First-principles data

[DFT-r2SCAN] Ti7C6 in P-1: volume = 11.0 Å³ per atom
[DFT-r2SCAN] MgAlIO6 in P4_2nm: volume = 10.1 Å³ per atom
[DFT-r2SCAN] BaSrCaMgSi2O8 in P3m1: volume = 12.7 Å³ per atom
[DFT-r2SCAN] Fe2RhPd in P4mm: volume = 13.5 Å³ per atom
[DFT-HSE06] Hf2N2Te in P63/mmc: volume = 16.2 Å³ per atom
[r2SCAN+rVV10] KZnHTe in P6_3mc: volume = 24.6 Å³ per atom
[r2SCAN+rVV10] MgBe3Te4 in P-4m2: volume = 24.9 Å³ per atom
[r2SCAN+rVV10] anhydrite (CaSO4) in Cmcm: volume = 12.5 Å³ per atom [experimental value: volume 12.72 Å³/atom (diffraction)]